Relaxed structures from a DFT study of Be on La's site in La2O3 (P-3m1)

They can include metastable forms and reference structures, such as a clean host or a free molecule. Learned potentials proposed many of the starting structures, and made any amorphous part.

A periodic cell (BeLa23O36, charge -1), relaxed in r2SCAN with forces of up to 0.12 eV/Å left:
60
Lattice="7.8705 0 -6.1266 -3.9353 6.8161 -6.1266 3.9353 6.8161 6.1266" pbc="T T T"
O 5.911 5.87 -8.402
O 1.926 5.669 -8.278
La 3.967 4.574 -7.656
La 1.847 7.937 -7.7
La 5.895 8.055 -7.663
O 3.845 9.047 -7.371
O 5.762 3.634 -6.338
O 6.146 10.251 -6.15
O -0.114 6.918 -6.07
O 4.029 6.499 -5.982
La 3.991 9.008 -4.75
La 5.922 5.548 -4.663
La 3.906 2.241 -4.592
La 1.998 5.629 -4.636
La -2.013 5.875 -4.636
La 0.063 9.126 -4.643
La 7.89 9.116 -4.62
La 5.948 12.537 -4.618
O 3.985 11.291 -4.083
O -0.085 4.598 -4
O 2.03 7.929 -4.048
O 5.939 7.899 -4.031
O -2.25 8.405 -3.991
O 7.933 11.398 -3.965
O 5.764 1.09 -3.9
O 8.128 4.083 -3.938
O 3.94 4.483 -3.9
O -0.015 2.32 -2.169
O 1.941 5.648 -2.197
O 5.985 5.615 -2.24
O 9.784 5.743 -2.162
O 0.044 9.004 -2.234
O 3.971 9.039 -2.231
O 7.86 9.075 -2.183
O 2.047 12.478 -2.219
O 3.832 2.281 -2.12
La 2.012 7.925 -1.561
La 5.936 7.909 -1.565
La 3.93 11.28 -1.567
La 1.877 1.105 -1.485
La 7.914 4.522 -1.509
La -0.073 4.576 -1.517
La 3.944 4.562 -1.507
La 0.02 11.36 -1.509
La 9.859 8.008 -1.45
O 0.065 13.403 -0.173
O 3.927 6.788 -0.065
O 2.007 10.151 -0.094
O 7.832 6.831 -0.032
O 5.842 10.215 0.02
O 5.616 3.57 0.08
O 0.045 6.691 0.058
O 1.878 3.405 0.177
Be 1.076 2.914 1.493
La 1.97 5.732 1.546
La 5.908 5.661 1.497
La 3.926 9.148 1.5
O 3.903 4.587 2.218
O 1.986 7.992 2.201
O 5.857 7.956 2.17

A periodic cell (BeLa23O36, charge +1), relaxed in r2SCAN:
60
Lattice="7.8705 0 -6.1266 -3.9353 6.8161 -6.1266 3.9353 6.8161 6.1266" pbc="T T T"
O 1.862 5.849 -8.393
O 5.881 5.772 -8.352
O 3.797 8.971 -8.378
La 3.869 4.598 -7.678
La 5.805 7.92 -7.525
La 1.932 7.966 -7.347
O 5.567 3.639 -6.23
O 1.999 10.206 -6.157
O 7.772 13.534 -6.161
O 2.015 3.501 -6.062
O 3.894 6.82 -6.138
O 5.757 10.251 -6.07
O 7.811 6.608 -6.023
O -0.103 6.947 -6.046
O 6.969 0.86 -5.336
La 3.865 2.378 -4.756
La 5.965 5.531 -4.625
La -2.036 5.815 -4.573
La 7.845 9.058 -4.597
La 5.808 12.418 -4.649
La 1.938 5.668 -4.514
La -0.117 9.108 -4.527
La 3.904 9.088 -4.509
O 8.096 4.01 -4.02
O -0.092 4.597 -3.951
O 5.869 7.896 -3.988
O 7.835 11.366 -4.007
O 3.912 4.59 -3.905
O 1.922 7.968 -3.902
O -2.244 8.258 -3.915
O 3.848 11.355 -3.881
Be 8.351 2.462 -3.706
O 4.147 2.147 -2.414
O -0.043 2.301 -2.171
O 6.061 5.642 -2.238
O 9.766 5.678 -2.163
O 7.825 9.076 -2.206
O 1.913 5.678 -2.114
O 3.931 9.098 -2.082
O 1.912 12.595 -2.089
O -0.073 9.034 -2.016
La 2.028 1.294 -1.524
La 7.87 4.439 -1.496
La -0.064 4.538 -1.467
La 3.992 4.523 -1.515
La 1.957 7.929 -1.458
La 5.894 7.891 -1.544
La 9.819 7.981 -1.486
La -0.009 11.338 -1.486
La 3.857 11.415 -1.477
O 2.407 3.374 -0.197
O 4.027 6.738 -0.053
O 1.95 10.296 -0.031
O 7.867 6.874 0.144
La 1.95 5.586 1.53
La 3.888 9.145 1.513
La 5.869 5.762 1.564
O 1.952 7.915 2.069
O 5.866 8.056 2.153
O 3.943 4.544 2.264

A periodic cell (BeLa23O36, charge +3, atomic moments summing to 1.7 μB), relaxed in r2SCAN with forces of up to 0.36 eV/Å left:
60
Lattice="7.8705 0 -6.1266 -3.9353 6.8161 -6.1266 3.9353 6.8161 6.1266" pbc="T T T"
O 3.778 8.936 -8.451
O 5.884 5.728 -8.378
O 1.838 5.842 -8.429
La 3.843 4.613 -7.734
La 5.78 7.889 -7.585
La 1.923 7.946 -7.352
O 5.561 3.551 -6.296
O 3.898 6.799 -6.185
O 2.012 10.211 -6.169
O 2.032 3.481 -6.084
O -0.078 6.917 -6.057
O 5.701 10.226 -6.09
O 7.853 6.599 -6.031
O 7.638 0.412 -5.814
O 7.087 1.251 -4.872
La 3.871 2.371 -4.74
La 5.976 5.549 -4.662
La 7.827 9.073 -4.667
La 5.712 12.43 -4.652
La -1.955 5.769 -4.593
La 1.967 5.648 -4.531
La -0.069 9.063 -4.494
La 3.909 9.061 -4.513
O 7.803 11.444 -4.169
O 8.138 3.941 -4.122
O -0.064 4.56 -3.958
O 5.877 7.866 -4.005
O -2.194 8.212 -3.967
O 3.963 4.598 -3.901
O 1.928 7.946 -3.902
O 3.814 11.348 -3.866
Be 8.283 2.322 -3.843
O 4.097 2.202 -2.348
O 7.782 9.128 -2.29
O 6.057 5.611 -2.226
O -0.014 2.256 -2.139
O 1.952 5.625 -2.139
O 9.811 5.696 -2.098
O 3.95 9.068 -2.085
O -0.068 9.002 -2.025
O 1.839 12.595 -1.991
La 2.053 1.251 -1.572
La 5.898 7.905 -1.555
La 9.738 8.047 -1.558
La 7.896 4.38 -1.538
La -0.05 4.525 -1.469
La 4.031 4.545 -1.539
La -0.027 11.254 -1.474
La 3.853 11.377 -1.461
La 1.974 7.886 -1.448
O 2.267 3.511 -0.125
O 3.995 6.697 -0.009
O 1.969 10.226 -0.043
O 7.989 6.963 0.151
La 3.895 9.115 1.515
La 1.987 5.633 1.552
La 5.83 5.721 1.557
O 1.927 7.936 2.116
O 5.883 8.003 2.154
O 3.95 4.5 2.284

A periodic cell (BeLa23O36, atomic moments summing to 0.9 μB), relaxed in r2SCAN with forces of up to 0.11 eV/Å left:
60
Lattice="7.8705 0 -6.1266 -3.9353 6.8161 -6.1266 3.9353 6.8161 6.1266" pbc="T T T"
O 1.928 5.815 -8.378
O 5.89 5.836 -8.384
O 3.808 9.012 -8.383
La 3.939 4.599 -7.645
La 5.825 7.96 -7.538
La 1.928 7.978 -7.438
O 5.719 3.817 -6.282
O 3.884 6.895 -6.154
O 1.951 3.528 -6.098
O 2 10.179 -6.144
O 5.805 10.195 -6.096
O 7.858 6.644 -6.004
O -0.078 6.964 -6.049
O 5.577 0.973 -5.092
La 3.813 2.424 -4.689
La 6.017 5.546 -4.599
La -2.061 5.852 -4.626
La -0.101 9.122 -4.555
La 5.935 12.357 -4.641
La 1.911 5.706 -4.538
La 7.911 9.019 -4.54
La 3.928 9.051 -4.545
O 8.092 4.068 -3.998
O -0.088 4.589 -3.964
O 5.92 7.9 -3.955
O -2.283 8.311 -3.964
O 3.92 4.641 -3.938
O 1.934 7.98 -3.918
O 3.935 11.32 -3.932
O 7.908 11.298 -3.937
Be 8.383 2.549 -3.677
O 4.07 2.214 -2.35
O 6.053 5.635 -2.208
O 2.04 12.547 -2.183
O -0.014 2.298 -2.137
O 1.915 5.693 -2.149
O 9.798 5.671 -2.148
O -0.059 8.996 -2.08
O 7.894 9.043 -2.096
O 3.955 9.077 -2.124
La 1.997 1.225 -1.49
La 3.96 4.547 -1.511
La 7.897 4.473 -1.461
La -0.081 4.561 -1.488
La 1.963 7.947 -1.475
La 5.91 7.896 -1.533
La 0.062 11.36 -1.482
La 3.934 11.371 -1.512
La 9.914 7.927 -1.377
O 2.392 3.418 -0.175
O 0.106 13.297 -0.108
O 3.996 6.745 -0.049
O 7.736 6.691 -0.013
O 1.979 10.206 -0.048
La 1.987 5.596 1.53
La 3.885 9.144 1.518
La 5.907 5.713 1.557
O 1.994 7.899 2.124
O 5.861 8.021 2.145
O 3.972 4.554 2.236

A periodic cell (BeLa23O36, charge +2, atomic moments summing to 0.9 μB), relaxed in r2SCAN with forces of up to 0.76 eV/Å left:
60
Lattice="7.8705 0 -6.1266 -3.9353 6.8161 -6.1266 3.9353 6.8161 6.1266" pbc="T T T"
O 5.901 5.716 -8.367
O 1.846 5.83 -8.422
O 3.782 8.918 -8.418
La 3.856 4.604 -7.73
La 5.783 7.879 -7.561
La 1.936 7.95 -7.345
O 5.591 3.524 -6.301
O 3.889 6.777 -6.181
O 2.024 10.205 -6.168
O 2.026 3.49 -6.1
O -0.094 6.917 -6.052
O 5.72 10.239 -6.068
O 7.844 6.583 -6.033
O 7.627 0.409 -5.81
O 7.074 1.259 -4.855
La 3.884 2.375 -4.755
La 7.814 9.063 -4.667
La 5.993 5.527 -4.628
La -1.949 5.775 -4.577
La 5.712 12.423 -4.644
La 1.968 5.645 -4.523
La -0.122 9.09 -4.527
La 3.888 9.082 -4.524
O 7.816 11.444 -4.158
O 8.091 3.984 -4.045
O -0.064 4.553 -3.957
O 5.856 7.871 -4.029
O 3.96 4.597 -3.919
O 1.914 7.952 -3.924
O -2.216 8.193 -3.922
O 3.805 11.368 -3.869
Be 8.268 2.347 -3.818
O 4.15 2.162 -2.402
O 7.779 9.121 -2.3
O -0.04 2.238 -2.158
O 6.105 5.66 -2.234
O 1.937 5.651 -2.134
O 9.824 5.693 -2.098
O 3.93 9.087 -2.103
O -0.081 9.021 -2.007
O 1.837 12.609 -1.987
La 7.888 4.38 -1.55
La 5.881 7.912 -1.578
La 9.724 8.033 -1.587
La 2.073 1.315 -1.544
La -0.025 4.493 -1.46
La 4.022 4.527 -1.522
La 1.958 7.898 -1.469
La -0.022 11.273 -1.471
La 3.84 11.394 -1.46
O 2.395 3.397 -0.198
O 4.025 6.741 -0.024
O 1.966 10.231 -0.037
O 8.012 6.963 0.161
La 1.95 5.563 1.532
La 3.883 9.098 1.507
La 5.817 5.753 1.586
O 1.91 7.908 2.089
O 5.888 8.032 2.143
O 3.948 4.519 2.289

A periodic cell (BeLa23O36, charge +2, atomic moments summing to 0.9 μB), relaxed in r2SCAN with forces of up to 0.63 eV/Å left:
60
Lattice="7.8705 0 -6.1266 -3.9353 6.8161 -6.1266 3.9353 6.8161 6.1266" pbc="T T T"
O 5.934 5.86 -8.512
O 1.84 5.844 -8.359
O 4.131 8.974 -8.427
La 3.898 4.647 -7.702
La 2.058 8.048 -7.656
La 5.882 7.872 -7.322
O 5.657 3.704 -6.386
O 1.974 3.534 -6.207
O 3.891 6.839 -6.203
O 5.866 10.144 -6.173
O 7.844 6.638 -6.07
O 1.991 10.103 -6.074
O -0.157 6.91 -5.96
O 8.067 0.415 -5.815
O -3.123 8.116 -4.908
La 4.003 2.355 -4.651
La -1.912 5.586 -4.692
La 0.057 9.076 -4.686
La 1.953 5.651 -4.592
La 7.852 9.11 -4.583
La 5.83 12.69 -4.562
La 5.994 5.529 -4.543
La 3.917 9.085 -4.528
O 7.792 11.461 -4.098
O 6.166 1.524 -4.004
O 7.83 4.061 -4.003
O -0.031 4.463 -3.991
O 5.891 7.888 -3.981
O 3.938 11.404 -3.955
O 3.944 4.61 -3.915
O 1.975 7.934 -3.919
Be 7.539 2.412 -3.844
O -0.138 8.945 -2.264
O -0.016 2.225 -2.167
O 4.005 2.27 -2.232
O 1.915 5.646 -2.167
O 7.833 9.136 -2.228
O 6.051 5.65 -2.083
O 9.87 5.683 -2.083
O 3.918 9.083 -2.105
O 1.89 12.536 -2.076
La 2.045 1.251 -1.55
La -0.012 11.181 -1.558
La 7.972 4.439 -1.482
La -0.082 4.509 -1.496
La 3.945 4.572 -1.507
La 1.933 7.872 -1.509
La 5.92 7.956 -1.52
La 9.766 8.052 -1.526
La 3.924 11.368 -1.517
O 2.27 3.444 -0.083
O 3.909 6.756 0.016
O 1.869 10.207 0.002
O 8.021 6.954 0.089
La 1.923 5.551 1.544
La 3.905 9.013 1.506
La 5.877 5.712 1.556
O 5.937 7.988 2.111
O 3.951 4.502 2.207
O 1.914 7.886 2.158

A periodic cell (BeLa23O36, charge -1), relaxed in r2SCAN:
60
Lattice="7.8705 0 -6.1266 -3.9353 6.8161 -6.1266 3.9353 6.8161 6.1266" pbc="T T T"
O 5.949 5.801 -8.376
O 1.943 5.696 -8.241
O 3.977 9.093 -8.233
La 1.985 7.979 -7.715
La 3.981 4.555 -7.632
La 5.915 7.95 -7.524
O 5.752 3.636 -6.296
O 3.971 6.815 -6.161
O 7.909 6.614 -6.057
O 5.959 10.18 -6.142
O -0.152 6.941 -6.02
La 4.001 2.256 -4.627
La 6.031 5.508 -4.615
La 1.964 5.681 -4.643
La -2.025 5.867 -4.613
La 3.967 9.038 -4.635
La -0.05 9.122 -4.629
La 7.934 9.068 -4.578
La 5.977 12.545 -4.585
O 5.877 1.106 -3.955
O 8.066 4.065 -3.96
O -0.052 4.567 -4.017
O 3.953 4.559 -4.001
O 5.96 7.884 -4.019
O 1.977 7.961 -4.008
O -2.272 8.318 -3.966
O 3.988 11.33 -3.992
O 7.929 11.341 -3.933
Be 8.397 2.553 -3.612
O 1.953 5.69 -2.257
O 0.019 2.277 -2.158
O 3.957 2.259 -2.216
O 6.055 5.64 -2.241
O 9.815 5.669 -2.181
O -0.004 8.984 -2.168
O 3.97 9.048 -2.227
O 7.918 9.045 -2.173
O 2.052 12.514 -2.174
La 1.987 1.174 -1.482
La 0 4.535 -1.517
La 3.966 4.559 -1.543
La 2 7.932 -1.548
La 5.946 7.912 -1.544
La 9.909 7.93 -1.462
La 0.045 11.341 -1.489
La 3.953 11.303 -1.527
La 7.92 4.548 -1.399
O 2.314 3.589 -0.137
O 4.021 6.8 -0.081
O 1.993 10.132 -0.081
O 0.016 13.332 -0.12
O 5.927 3.444 -0.013
O 7.897 6.801 -0.014
O 5.859 10.202 -0.035
La 1.98 5.564 1.515
La 5.944 5.686 1.539
La 3.953 9.098 1.5
O 3.994 4.555 2.221
O 2.017 7.905 2.168
O 5.924 7.971 2.165

A periodic cell (BeLa23O36, charge +1), relaxed in r2SCAN with forces of up to 0.11 eV/Å left:
60
Lattice="7.8705 0 -6.1266 -3.9353 6.8161 -6.1266 3.9353 6.8161 6.1266" pbc="T T T"
O 1.956 5.815 -8.39
O 5.899 5.812 -8.361
O 3.808 8.973 -8.433
La 3.951 4.596 -7.641
La 5.825 7.938 -7.532
La 1.947 7.971 -7.404
O 5.666 3.746 -6.171
O 2.051 10.174 -6.159
O 1.979 3.567 -6.056
O 3.891 6.917 -6.148
O -0.052 6.969 -6.06
O 5.809 10.197 -6.059
O 7.806 13.27 -6.129
O 7.841 6.66 -5.985
La 3.799 2.567 -4.693
La 6.039 5.567 -4.577
La -2.068 5.841 -4.625
La 5.987 12.258 -4.639
La 1.903 5.739 -4.505
La 7.916 8.991 -4.541
La -0.094 9.119 -4.539
La 3.918 9.074 -4.527
O 8.104 4.036 -4.028
O -0.083 4.601 -3.95
O -2.269 8.283 -3.994
O 3.932 4.727 -3.882
O 5.91 7.916 -3.935
O 1.931 8 -3.884
O 3.909 11.348 -3.912
O 7.946 11.26 -3.914
Be 8.403 2.518 -3.711
O 4.114 2.243 -2.374
O 9.803 5.637 -2.2
O 6.115 5.665 -2.162
O 0.014 2.302 -2.147
O 1.904 5.704 -2.102
O -0.072 9.009 -2.06
O 7.912 9.026 -2.096
O 3.958 9.111 -2.097
O 2.015 12.604 -2.142
La 2.06 1.29 -1.515
La 7.912 4.408 -1.504
La -0.064 4.557 -1.478
La 3.999 4.58 -1.481
La 5.892 7.935 -1.54
La 9.949 7.894 -1.501
La 1.964 7.968 -1.457
La 0.07 11.361 -1.484
La 3.931 11.413 -1.502
O 2.415 3.431 -0.167
O 4.04 6.761 -0.053
O 7.826 6.707 -0.05
O 1.991 10.242 -0.05
O 8.894 7.436 0.698
La 1.997 5.568 1.5
La 3.907 9.166 1.504
La 5.901 5.741 1.594
O 2.024 7.888 2.114
O 5.896 8.057 2.122
O 4.006 4.558 2.226

A periodic cell (BeLa23O36, charge +1), relaxed in r2SCAN with forces of up to 0.22 eV/Å left:
60
Lattice="7.8705 0 -6.1266 -3.9353 6.8161 -6.1266 3.9353 6.8161 6.1266" pbc="T T T"
O 3.732 8.875 -8.48
O 1.855 5.843 -8.404
O 5.88 5.759 -8.369
La 3.865 4.595 -7.704
La 5.762 7.932 -7.587
La 1.916 7.951 -7.334
O 5.547 3.649 -6.262
O 3.895 6.829 -6.156
O 2.042 10.203 -6.179
O 2.02 3.509 -6.07
O 5.709 10.202 -6.131
O 7.741 0.13 -6.008
O 7.844 6.612 -6.006
O -0.099 6.929 -6.044
O 7.064 1.076 -5.028
La 3.873 2.389 -4.737
La 5.965 5.54 -4.643
La -2.028 5.809 -4.587
La 7.853 9.025 -4.608
La 5.797 12.484 -4.643
La 1.943 5.67 -4.517
La -0.119 9.105 -4.524
La 3.915 9.104 -4.523
O 8.059 3.945 -4.095
O 7.811 11.366 -4.081
O -0.085 4.584 -3.96
O 5.871 7.894 -3.984
O -2.211 8.19 -3.951
Be 8.184 2.242 -3.918
O 3.926 4.613 -3.899
O 1.928 7.977 -3.912
O 3.852 11.384 -3.877
O 4.131 2.168 -2.389
O 6.096 5.649 -2.239
O 7.833 9.08 -2.22
O -0.039 2.308 -2.149
O 1.917 5.68 -2.119
O 9.78 5.671 -2.12
O 3.95 9.101 -2.092
O -0.077 9.04 -2.028
O 1.878 12.598 -2.024
La 7.873 4.338 -1.59
La 5.904 7.898 -1.551
La 2.034 1.312 -1.503
La -0.063 4.548 -1.474
La 4.008 4.54 -1.512
La 1.965 7.939 -1.466
La 9.818 8.011 -1.453
La -0.028 11.308 -1.461
La 3.862 11.409 -1.469
O 2.425 3.395 -0.18
O 4.053 6.739 -0.046
O 1.958 10.223 -0.045
O 7.964 6.966 0.2
La 1.932 5.553 1.546
La 3.882 9.125 1.526
La 5.86 5.767 1.586
O 1.956 7.895 2.119
O 5.867 8.046 2.171
O 3.955 4.543 2.29

A periodic cell (BeLa47O72, charge -1), relaxed in r2SCAN:
120
Lattice="-11.8058 -6.8161 0 0 -13.6322 0 -7.8705 0 12.2532" pbc="T T T"
O -11.8 -13.826 0.095
O -8.03 -6.691 0.096
La -9.841 -14.864 1.508
La -5.88 -14.757 1.511
La -11.802 -11.376 1.51
La -7.888 -11.327 1.494
La -3.889 -11.348 1.524
La -1.885 -8.116 1.522
La -5.922 -7.94 1.513
La -9.94 -7.775 1.525
La -3.922 -4.571 1.498
La -7.951 -4.493 1.506
La -1.929 -1.094 1.516
O -9.836 -12.529 2.144
O -7.941 -9.031 2.138
O -1.955 -5.757 2.14
O -11.632 -16.37 2.185
O -7.836 -15.881 2.23
O -5.904 -12.473 2.158
O -2.068 -12.547 2.206
O -11.775 -9.109 2.201
O -3.946 -9.053 2.207
O -5.926 -5.665 2.15
O -10.158 -5.303 2.184
O -3.917 -2.281 2.156
Be -11.302 -17.886 2.533
O -13.692 -14.827 3.932
O -11.806 -11.378 3.94
O -7.886 -11.335 3.929
O -5.927 -7.944 3.946
O -9.854 -7.849 3.932
O -3.921 -4.561 3.933
O -11.785 -18.164 4.039
O -9.858 -14.78 3.961
O -5.881 -14.749 3.966
O -3.952 -11.325 3.99
O -13.756 -7.972 3.982
O -7.892 -4.56 3.961
La -13.78 -19.311 4.559
La -7.852 -15.9 4.639
La -13.764 -12.525 4.581
La -9.835 -12.506 4.592
La -5.915 -12.473 4.601
La -11.797 -9.098 4.625
La -7.902 -9.066 4.585
La -3.938 -9.062 4.627
La -5.906 -5.668 4.593
La -3.924 -2.281 4.597
La -11.779 -15.905 4.719
La -9.828 -5.657 4.726
O -13.757 -17.022 6.134
O -11.792 -13.627 6.124
O -7.886 -13.622 6.103
O -3.941 -13.628 6.136
O -13.766 -10.24 6.102
O -9.844 -10.198 6.093
O -5.938 -10.209 6.11
O -11.792 -6.821 6.145
O -7.881 -6.825 6.135
O -3.899 -6.819 6.064
O -9.817 -3.404 6.12
O -5.902 -3.42 6.083
La -15.745 -18.181 7.618
La -13.765 -14.765 7.637
La -15.726 -11.362 7.606
La -11.801 -11.368 7.649
La -7.873 -11.353 7.641
La -5.933 -7.965 7.63
La -13.783 -7.938 7.631
La -11.824 -4.554 7.643
La -5.887 -1.117 7.637
La -9.819 -14.745 7.668
La -9.844 -7.956 7.663
La -7.858 -4.55 7.659
O -15.744 -15.895 8.24
O -11.785 -15.909 8.267
O -13.773 -12.49 8.278
O -9.824 -12.479 8.321
O -5.924 -12.48 8.289
O -15.741 -9.104 8.267
O -11.828 -9.089 8.288
O -7.884 -9.111 8.313
O -13.771 -5.677 8.287
O -9.846 -5.668 8.275
O -5.88 -5.678 8.261
O -7.854 -2.279 8.283
O -15.738 -18.203 10.025
O -17.74 -14.751 10.035
O -13.72 -14.747 10.046
O -17.675 -7.929 10.048
O -9.848 -14.751 10.076
O -15.737 -11.364 10.056
O -11.804 -11.383 10.081
O -7.877 -11.366 10.129
O -13.851 -7.912 10.096
O -9.823 -7.935 10.056
O -7.868 -4.626 10.092
O -11.813 -4.543 10.077
La -15.738 -15.899 10.712
La -11.792 -15.892 10.744
La -17.675 -12.514 10.733
La -13.763 -12.496 10.745
La -15.77 -9.112 10.739
La -11.818 -9.075 10.75
La -13.786 -5.651 10.741
La -17.718 -19.287 10.785
La -9.82 -12.483 10.823
La -7.875 -9.112 10.803
La -9.866 -5.697 10.754
La -7.85 -2.28 10.751
O -17.391 -16.863 12.122
O -10.083 -10.032 12.143
O -7.851 -0.309 12.15
O -13.771 -17.017 12.233
O -15.717 -13.635 12.217
O -11.804 -13.634 12.241
O -17.717 -10.27 12.201
O -13.832 -10.189 12.247
O -11.836 -6.811 12.224
O -9.825 -3.476 12.239

A periodic cell (BeLa47O72, charge +1), relaxed in r2SCAN:
120
Lattice="-11.8058 -6.8161 0 0 -13.6322 0 -7.8705 0 12.2532" pbc="T T T"
O -11.774 -13.81 0.055
O -3.876 -13.56 0.128
O -5.845 -10.247 0.092
O -7.997 -6.715 0.085
O -1.909 -3.369 0.052
O -0.813 -12.813 0.785
La -4.007 -11.275 1.4
La -1.964 -1.252 1.435
La -9.826 -14.866 1.502
La -5.87 -14.734 1.502
La -11.782 -11.383 1.518
La -7.895 -11.344 1.51
La -1.872 -8.134 1.489
La -5.902 -7.939 1.513
La -3.907 -4.592 1.498
La -7.899 -4.487 1.504
La -9.861 -7.809 1.561
O -11.596 -16.404 2.108
O -7.917 -9.04 2.143
O -1.937 -5.767 2.121
O -5.899 -5.669 2.145
O -3.931 -2.308 2.148
O -7.818 -15.87 2.204
O -9.833 -12.536 2.161
O -5.919 -12.455 2.161
O -11.76 -9.096 2.175
O -3.949 -9.05 2.204
O -10.055 -5.314 2.155
Be -11.287 -17.951 2.397
O -11.901 -18.279 3.845
O -3.751 -11.451 3.795
O -13.768 -7.801 3.818
O -13.665 -14.854 3.888
O -5.86 -14.735 3.948
O -5.905 -7.955 3.949
O -9.825 -7.86 3.919
O -3.892 -4.556 3.935
O -9.854 -14.799 3.957
O -11.808 -11.356 3.957
O -7.87 -11.348 3.957
O -7.864 -4.543 3.963
La -11.771 -15.985 4.643
La -7.821 -15.884 4.619
La -13.758 -12.564 4.559
La -9.833 -12.517 4.597
La -5.84 -12.457 4.57
La -11.813 -9.053 4.598
La -7.877 -9.075 4.598
La -3.907 -9.115 4.587
La -5.882 -5.673 4.585
La -3.897 -2.257 4.58
La -9.837 -5.64 4.665
La -13.74 -19.319 4.863
O -15.671 -13.675 6.026
O -5.784 -10.272 6.03
O -15.707 -20.416 6.129
O -13.718 -17.069 6.097
O -11.8 -13.654 6.129
O -7.848 -13.645 6.132
O -9.852 -10.16 6.085
O -13.792 -10.079 6.087
O -11.794 -6.798 6.095
O -7.87 -6.802 6.125
O -9.903 -3.479 6.081
O -5.868 -3.383 6.083
La -13.735 -14.735 7.606
La -7.86 -11.37 7.628
La -15.74 -11.301 7.595
La -11.794 -11.337 7.614
La -9.797 -7.973 7.631
La -5.869 -7.943 7.597
La -7.844 -4.576 7.629
La -5.928 -1.09 7.647
La -15.733 -18.161 7.666
La -9.834 -14.726 7.658
La -13.796 -7.968 7.7
La -11.755 -4.539 7.701
O -15.698 -15.88 8.246
O -13.79 -12.448 8.232
O -7.811 -9.111 8.245
O -5.857 -5.662 8.243
O -11.777 -15.903 8.3
O -9.831 -12.464 8.256
O -5.897 -12.46 8.313
O -15.795 -9.056 8.324
O -11.804 -9.061 8.282
O -13.732 -5.677 8.279
O -9.809 -5.696 8.306
O -7.878 -2.302 8.279
O -15.694 -18.184 10.04
O -17.7 -14.729 10.001
O -13.683 -14.694 10.049
O -11.822 -11.365 10.038
O -9.834 -14.734 10.108
O -15.734 -11.313 10.069
O -7.869 -11.34 10.093
O -9.768 -7.968 10.054
O -17.767 -7.888 10.131
O -13.853 -7.929 10.14
O -7.855 -4.599 10.093
O -11.757 -4.54 10.12
La -15.695 -15.867 10.713
La -11.8 -15.891 10.732
La -17.655 -12.51 10.728
La -13.785 -12.459 10.697
La -11.796 -9.054 10.724
La -7.877 -2.337 10.708
La -17.678 -19.191 10.796
La -9.835 -12.421 10.81
La -15.83 -9.052 10.764
La -7.787 -9.098 10.761
La -9.821 -5.748 10.758
La -13.753 -5.648 10.751
O -17.39 -16.871 12.05
O -13.745 -17.01 12.201
O -15.722 -13.606 12.203
O -17.718 -10.229 12.212
O -10.183 -10.09 12.204
O -11.791 -6.823 12.208
O -7.875 -0.129 12.202

A periodic cell (BeLa47O72, atomic moments summing to 0.9 μB), relaxed in r2SCAN:
120
Lattice="-11.8058 -6.8161 0 0 -13.6322 0 -7.8705 0 12.2532" pbc="T T T"
O -5.924 -10.197 0.038
O -1.946 -3.439 0.029
O -11.784 -13.795 0.082
O -8 -6.716 0.081
O -2.287 -12.678 1.082
La -4.05 -11.218 1.438
La -1.891 -1.305 1.434
La -9.822 -14.86 1.496
La -5.895 -14.765 1.515
La -11.78 -11.419 1.509
La -7.91 -11.326 1.495
La -1.863 -8.099 1.507
La -5.941 -7.911 1.507
La -9.916 -7.8 1.511
La -3.923 -4.596 1.49
La -7.946 -4.49 1.493
O -5.926 -12.47 2.15
O -7.924 -9.037 2.147
O -1.948 -5.753 2.143
O -3.922 -2.307 2.147
O -11.598 -16.362 2.155
O -7.831 -15.886 2.229
O -9.825 -12.542 2.155
O -11.738 -9.156 2.205
O -3.954 -9.002 2.201
O -5.93 -5.652 2.153
O -10.135 -5.294 2.16
Be -11.275 -17.875 2.474
O -3.837 -11.382 3.849
O -13.742 -7.85 3.842
O -11.901 -18.232 3.896
O -13.679 -14.835 3.933
O -11.798 -11.39 3.948
O -7.875 -11.336 3.936
O -9.852 -7.85 3.937
O -3.91 -4.556 3.936
O -9.856 -14.79 3.958
O -5.87 -14.744 3.964
O -5.922 -7.938 3.953
O -7.902 -4.559 3.963
La -7.846 -15.896 4.632
La -13.758 -12.533 4.578
La -9.822 -12.515 4.604
La -5.886 -12.46 4.576
La -11.801 -9.096 4.609
La -7.896 -9.065 4.582
La -3.927 -9.075 4.604
La -5.905 -5.659 4.589
La -3.898 -2.265 4.566
La -11.773 -15.939 4.687
La -9.857 -5.65 4.684
La -13.784 -19.32 4.762
O -13.759 -10.148 6.044
O -15.69 -20.413 6.098
O -13.744 -17.079 6.11
O -9.892 -17.077 6.068
O -15.684 -13.655 6.051
O -11.784 -13.648 6.131
O -7.865 -13.617 6.091
O -9.854 -10.185 6.078
O -5.846 -10.247 6.05
O -11.837 -6.785 6.11
O -7.888 -6.816 6.131
O -5.883 -3.411 6.068
La -13.753 -14.747 7.61
La -11.765 -11.356 7.648
La -7.864 -11.371 7.64
La -15.731 -11.343 7.572
La -9.805 -7.956 7.627
La -5.905 -7.958 7.609
La -7.854 -4.567 7.632
La -5.886 -1.117 7.604
La -15.748 -18.172 7.651
La -9.831 -14.729 7.669
La -13.769 -7.955 7.659
La -11.8 -4.543 7.66
O -15.723 -15.888 8.232
O -13.762 -12.46 8.239
O -15.734 -9.098 8.245
O -5.869 -5.672 8.232
O -7.862 -2.283 8.232
O -11.786 -15.903 8.274
O -9.818 -12.477 8.271
O -5.915 -12.485 8.279
O -11.798 -9.08 8.274
O -7.85 -9.12 8.267
O -13.759 -5.679 8.277
O -9.835 -5.667 8.263
O -15.727 -18.202 10.028
O -17.725 -14.741 10.009
O -13.714 -14.721 10.023
O -15.732 -11.349 10.031
O -17.656 -7.942 9.994
O -9.785 -7.911 10.007
O -9.84 -14.743 10.108
O -11.786 -11.376 10.113
O -7.871 -11.367 10.134
O -13.835 -7.922 10.096
O -7.855 -4.619 10.071
O -11.792 -4.543 10.076
La -15.729 -15.891 10.707
La -11.805 -15.908 10.713
La -17.666 -12.514 10.713
La -13.781 -12.478 10.689
La -15.771 -9.097 10.722
La -11.776 -9.038 10.722
La -13.777 -5.652 10.742
La -9.84 -5.699 10.734
La -7.812 -2.279 10.705
La -17.711 -19.293 10.787
La -7.855 -9.105 10.78
La -9.796 -12.472 10.895
O -17.381 -16.878 12.102
O -10.045 -9.894 12.129
O -19.513 -7.186 12.137
O -13.765 -17.016 12.209
O -11.926 -13.709 12.201
O -15.724 -13.639 12.204
O -17.683 -10.264 12.192
O -11.825 -6.783 12.196
